Calculated properties

aqueous cleavage of the Si-O bond of Si(OSiH3)2(CH3)-OSiH3 (a cluster model of a low-k organosilicate) by H2O2 (keeping its O-O bond), 1 M etchant, 3 more waters treated explicitly, associative channel by ωB97M-V/SMD//B3LYP-D4 (remark: this method missed its lab check) -> ΔE_el(separated reactants → reactant complex) -28.3 kJ mol⁻¹, ΔE_elec of TS1 (Si–O formation, 2 H transfers) vs. separated reactants 38.6 kJ mol⁻¹, ΔE_el(separated reactants → intermediate adduct) 31.7 kJ mol⁻¹, ΔE_el(TS2, Si–O cleavage + 2 H transfers) vs. separated reactants 37.8 kJ mol⁻¹, electronic energy of the post-reactive complex measured from the reactants at infinite separation -9.9 kJ mol⁻¹
InP [F-43m, No. 216], 60° perfect dislocation, Burgers vector 1/2⟨110⟩, line along ⟨110⟩, glide plane (111), core structure: glide set, with a 5/7 ring and a single period, dipole array with cores 20 Å apart by dielectric-dependent r2SCAN hybrid on r2SCAN geometries (remark: not checked against measurements) -> total dislocation energy per unit length, core plus elastic, averaged over the In and P cores 0.848 eV/Å
NO adsorbed on α-cristobalite SiO2(101) with 4.9 single silanols per nm², coverage 0.61 per nm², intact by r2SCAN+rVV10 (remark: this method missed its lab check) -> binding energy to the surface (negative if bound) -0.21 eV
(001)-oriented SrRuO3/P4mm-PbTiO3/SrRuO3 heterostructure with RuO2-terminated electrodes under short-circuit boundary conditions, 17 cation-containing layers, PbO facing the electrodes, film at -3% equibiaxial strain, cubic SrRuO3 perovskite strained into registry with it, atomically abrupt, monodomain by PBEsol with a finer k-mesh on r2SCAN+rVV10 geometries (remark: the same calculation in HSE06 missed its lab check; sensitive to spin; carriers spilled into the film in r2SCAN+rVV10, so barriers and fields reflect a pinned band edge, not the interface) -> n-type Schottky barrier with polarisation pointing away from the interface 1.36 eV, electron barrier Φ_e at the interface with positive bound polarization charge -0.24 eV, hole barrier Φ_h at the interface with negative bound polarization charge 0.34 eV, hole barrier height for polarization directed toward the interface 1.94 eV
Al2RhLi [Fm-3m, No. 225] by r2SCAN meta-GGA -> a 5.9951 angstrom [measured: a = 5.977 Å (diffraction)]
TiO2(101) (anatase, initially bare) after HCl adsorption to a surface coverage of 2.6 per square nanometer, removal of one surface atom as H2O(g), 1.16 nm^2 surface supercell by r2SCAN+rVV10 (remark: not checked against measurements; an upper bound) -> removal energy of the most easily removed site found, with surface species providing any ligands 1.40 eV
Sn on Se's site in free-standing monolayer 1T-PtSe2 by r2SCAN+rVV10 (remark: a lower bound, as the guest's own compounds aren't counted; not checked against measurements) -> neutral-state formation energy at Pt-rich chemical potentials, with alpha-phase tin as the Sn source 0.99 eV, neutral-state formation energy at Se-rich chemical potentials, with alpha-phase tin as the Sn source 1.52 eV
amorphous Al2O3 surface bearing 7.2 OH groups per nm², Mo(CO)6 adsorbed on a full inhibitor layer of 1-octanethiol (bound by OctSH + OH* → C8H17S* + H2O; 4.5 per nm²), simulation cell cross-section 1.11 nm² by r2SCAN+rVV10 (remark: one patch of a glass that a learned potential made; the slab has a lower form) -> closest O···H contact, O of the molecule to H of an inhibitor 2.44 angstrom, precursor Mo height above the top non-hydrogen atom of the undisturbed layer 1.5 angstrom, net Bader charge on the adsorbed molecule -0.02 e
reaction Co(Me-amd)* + H* → Co* + HMe-amd* on Al/Co-terminated CoAl(110), HMe-amd: N,N'-dimethylacetamidine, Me-amd: N,N'-dimethylacetamidinate by harmonic transition-state theory on optB88-vdW//rev-vdW-DF2 (remark: the same calculation in rev-vdW-DF2 missed its lab check on barriers; the program warned about an electronic state) -> common logarithm of the rate constant of the forward reaction in s⁻¹ per site, at 200 °C and unit coverages -1.3, common logarithm of the rate constant of the forward reaction in s⁻¹ per site, at 300 °C and unit coverages 1.3, common logarithm of the rate constant of the forward reaction in s⁻¹ per site, at 400 °C and unit coverages 3.1, 300 °C reverse rate constant per site at unit coverages, log10(k/s⁻¹) 7.0
CdY2Ge2 [P4/mbm, No. 127], relaxed using the r2SCAN functional by r2SCAN + Boltzmann transport with a constant mean free path (remark: this method missed its lab check; a component's sign depends on the scattering that is assumed) -> weak-field ordinary Hall coefficient at 295 K with the magnetic field along the a axis -2.99 ×10⁻¹⁰ m³/C, low-field ordinary R_H (295 K, H ∥ c) 21.7 ×10⁻¹⁰ m³/C, direction-averaged initial slope dρ_H/dB of the ordinary Hall resistivity at 295 K (negative if electron-like) 5.23 ×10⁻¹⁰ m³/C
N_O at the head-to-tail 90° (011) DW in o-Hf0.5Zr0.5O2 (Pca21), a twin that exchanges b and c, by the operation (a,c,b), cations ordered in planes that alternate along a, charge -1, defect at (0.25, 0.75, 0.75) of the non-polar parent's cell, 3-fold O site, one defect per 75 Å² of wall by LDA on r2SCAN+rVV10 geometries (remark: not checked against measurements; the periodic cell distorts the wall's potential step; uncorrected for its images' field, which can attract the wall) -> energy difference between the two domains (absolute value) 0.001 eV
gaseous Hf(NMe2)2(OMe), name: bis(dimethylamido)(methoxo)hafnium by binary-encounter-Bethe (BEB) theory on Hartree-Fock orbitals with an ωB97M-V threshold (remark: not checked against measurements; Hartree-Fock's electronic state may differ from DFT's) -> electron-impact total ionization cross section (TICS) at 50 eV 23.1 Å², electron-impact total ionization cross section (TICS) at 70 eV 24.5 Å², electron-impact total ionization cross section (TICS) at 100 eV 24.0 Å², electron-impact total ionization cross section (TICS) at 200 eV 19.2 Å², electron-impact total ionization cross section (TICS) at 500 eV 11.3 Å², electron-impact total ionization cross section (TICS) at 1000 eV 6.87 Å²
the fourth transition state in the aqueous cleavage of the Si-N bond of Si(NH2)2F-NH2 (a cluster model of silicon nitride) by H3PO4, 3 further explicit waters, etchant at 1 mol/L, associative path; at this point: H transfer by ωB97M-V/SMD//B3LYP-D4 -> WBI of the Si–N bond to the leaving group 0.49, intrinsic atomic orbital (IAO) charge on the Si center 1.81 e, IAO charge on the leaving N -0.77 e
van der Waals stack of two oppositely oriented PtS2 monolayers in the AbC AcB arrangement, site order bottom to top, uppercase = anion, E_ext = D/ε0 along +z (up), fixed ions, ΔV = V_vac(top) − V_vac(bottom), bare E_ext drop excluded by rev-vdW-DF2 (remark: not checked against measurements) -> ΔV at D/ε_0 = 2 V/nm 1959.1 mV
amorphous SiOCN (hydrogen content 11 at.%, cell composition Si40O40N18C10H14), reaction Si-N + HCl → Si-Cl + H-N of one molecule with one Si-N bond, for one typical Si–N bond of length 1.72 Å, Si bound to 2 O and 2 N, departing N bound to 3 Si, Si–N–Si angles of 122° and 127° to this bond by r2SCAN+rVV10 (remark: this method missed its lab check on reaction energies; the glass is a bond-switching model; the attacked bond doesn't fully break) -> reaction free energy (25 °C, 1 bar of each gas) 1.81 eV, reaction free energy (400 °C, 1 bar of each gas) 2.41 eV, reaction free energy (900 °C, 1 bar of each gas) 3.19 eV
Ir(111), with a quarter layer of O in fcc hollows (2×2), etch step *Ir + *OH + HBr(g) → *Ir-Br + H2O(g) (HBr turning OH into H2O; once the site has reacted with 1 HBr), 1.02 nm^2 surface supercell by r2SCAN+rVV10 (remark: not checked against measurements; no saddle was found; the barrier from the intact adsorbed state is unknown; the reference surface relaxed to a lower form) -> E_a from the initial state of the path 0.00 eV, largest cumulative energy rise from any state to a later one on the reaction and desorption pathway 0.68 eV
bare, unpassivated (110) RuAl, C atom (in C10H9Ru; bonded to H and 2 C, and to Ru of the surface) of reacted RuCp2 (split into C10H9Ru (on Al and Ru) and H (on Ru)), adsorbed at an areal density of 1.00/nm² by r2SCAN on r2SCAN+rVV10 geometries (remark: other products may be lower) -> Q_Bader of C (ground state) -0.11 e, C Bader charge (core-hole state, incl. hole charge) -1.15 e, change in adsorbate Bader electron population from the ground state to the core-hole state (overestimates electron transfer) 0.89
isolated Cu adatom on Ru(0001) at an A step (square microfacet) by transition-state theory on r2SCAN+rVV10 with PBEsol's prefactor (remark: this method missed its lab check on barriers; the slab's magnetism may be an artefact) -> hop frequency per pathway on the terrace at 25 °C 1.6e+10 s⁻¹, hop frequency per pathway on the terrace at 100 °C 4.2e+10 s⁻¹
amorphous InGaZnO4, O atom (bonded to 2 Ga and 1 Zn; 2.66 Å from the defect) at interstitial H (charge -1; as H on metal; nearest metals Zn at 1.6 Å, In at 2.0 Å, Zn at 2.5 Å, Zn at 2.5 Å and Ga at 3.0 Å) by HSE06 on r2SCAN geometries (remark: such values missed their lab check; a learned potential made the glass; usually not the lowest form at this charge) -> ¹⁷O C_Q 4.36 MHz
gaseous Ru(allyl)Br(CO)3, name: (allyl)bromotricarbonylruthenium by ωB97M-V without VV10//ωB97X-D3(BJ) -> μ 4.39 D
amorphous oxide of In and Ga in the atomic ratio 1:5, O atom (bonded to 1 In and 2 Ga at 1.88 to 2.13 Å) (the higher in coupling of 2 such), pristine, quenched model 2 by r2SCAN meta-GGA (remark: such values missed their lab check; a learned potential made the glass) -> ¹⁷O C_Q 6.38 MHz, electric-field-gradient (EFG) asymmetry η 0.29
benzotriazole adsorbed on TiN(111), with a full layer of O in the places of the next N, and H on one O in three, intact molecule, surface coverage 1.08 nm^-2 by rev-vdW-DF2 (remark: not checked against measurements; an idealized termination) -> binding energy to the surface (negative if bound) -0.97 eV
single Cu-for-Si substitution in the terminating Co/Si plane of CoSi2(110) by rev-vdW-DF2 -> Δz of Cu from the topmost clean-surface atoms (positive outward) 0.09 angstrom, off-site relaxation distance of copper 0.15 angstrom, d_min(Cu–Co) 2.37 angstrom, d_min(Cu–Si) 2.58 angstrom, AIM atomic charge q_Cu 0.05 e, maximal displacement magnitude among host atoms 0.17 angstrom
electron-induced heterolytic cleavage GaCl2(OH) → GaCl(OH)⁺ + Cl⁻ in the gas phase by ωB97M-V//ωB97X-D3(BJ) (remark: not checked against measurements) -> reaction threshold energy from thermochemistry at 0 K 8.56 eV